First-principles data

optB88-vdW predicts that TiSTe (P-3m1) has a min. optical phonon freq. at Γ (imag. as negative) of 25.38 1/cm.
r²SCAN predicts that MgBeGe2As4 (I-4, no. 82) has a K_0 of 68 GPa.
TASK gives Hg2SnGeAs4 (I-4, no. 82) a computed electronic band gap of 0.00 eV.
DFT-LDA gives h-magnesia (P63/mmc, no. 194) a computed electronic band gap of 3.52 eV. Measurements on MgO (Fm-3m) find a band gap of 7.8 eV (direct).
HISS predicts that TaRu4Al3 (P4/mmm, no. 123) has a computed electronic band gap of 0.00 eV.
Stillinger-Weber (force field) gives Hg7S4Se3 (R3m, no. 160) (remark: without LO-TO splitting) a maximum zone-center phonon frequency (no LO-TO splitting) of 343 1/cm.
DFT-LDA predicts that Ti3Ru (Fm-3m, no. 225) has an E_f of -0.31 eV/atom.
rVV10 gives Ag2Ga2Se3Te (R3m, no. 160) an E_f of -0.05 eV/atom.
GGA-PBEsol gives TiWVC3 (P3m1, no. 156) ((10-10)-plane biaxial strain: +0.5%) a V/N of 9.7 Å³/atom.
HSE gives Ni2Si3 (P63/mmc) (on the lattice of Pt2Si3) a N(E) within ~0.2 eV of E_F of 0.263 states/eV per atom.
GGA-PBEsol predicts that Ba3P2O2Se6 (P-3m1, no. 164) (+1.5% equibiaxial strain in (0001), other strain components zero) (remark: without LO-TO splitting) has a maximum zone-center phonon frequency (no LO-TO splitting) of 1052 1/cm.
vdW-DF2 predicts that RbCsMgBr3Cl (Imm2) (remark: doubtful) has a hole effective mass (harmonic mean over directions) of 2.352 mₑ.
PBEsol+DMFT predicts that CrB-type YCo (Cmcm, no. 63) has a maximum long-time d-shell magnetic moment in the paramagnetic phase of 0.264 μ_B, a maximum short-time (τ = 0) d-shell moment of 1.461 μ_B and a quasiparticle mass enhancement of 1.414.
r²SCAN gives MnCoPtNi (Pmmm, no. 47) ((001)-plane biaxial strain: +1.5%) a longest center-to-vertex distance in the Co coordination polyhedron of 2.694 Å and an ε_zz (z normal to the (001) plane) of -1.669 %.
HSE03 gives CoPt8 (I4/mmm, no. 139) (+1.5% equibiaxial strain in (001), other strain components zero) a magnetic moment per atom of 0.56 Bohr magnetons per atom.
HSE predicts that LaRu2SiAs (I4mm, no. 107) ((001)-plane biaxial strain: -0.5%) has a min. optical phonon freq. at Γ (imag. as negative) of 122.3 1/cm.
HSE predicts that CsO4Br (F-43m, no. 216) has a computed electronic band gap of 5.72 eV.
HSE gives BaMg2Cu2 (I4/mmm, no. 139) (same cell size and shape as CaMg2Cu2) a computed electronic band gap of 0.00 eV.
r²SCAN gives MgHgPb2P4 (I-4, no. 82) a computed electronic band gap of 0.00 eV.
DD-r2SCANH gives tin tetrahydride (SnH4) (C2/c, no. 15) (under an applied pressure of 8 GPa) a computed electronic band gap of 4.56 eV.
MS-B86bl gives dimanganese phosphide (Mn2P) (P4/nmm, no. 129) (remark: not the ground state; doubtful) a V/N of 12.2 Å³/atom. As measured, Mn2P (P-62m) has a volume of 12.26 Å³/atom (diffraction).
DD-RSH-CAM+SOC predicts that CsRb4Cl5 (Immm) has a computed electronic band gap of 8.68 eV.
HSE predicts that ScTa2Fe3 (P4/mmm, no. 123) (remark: doubtful) has a V/N of 16.3 Å³/atom.
HISS predicts that PbHgSeTe (P-6m2, no. 187) (same cell size and shape as SnHgSeTe) has a computed electronic band gap of 0.00 eV.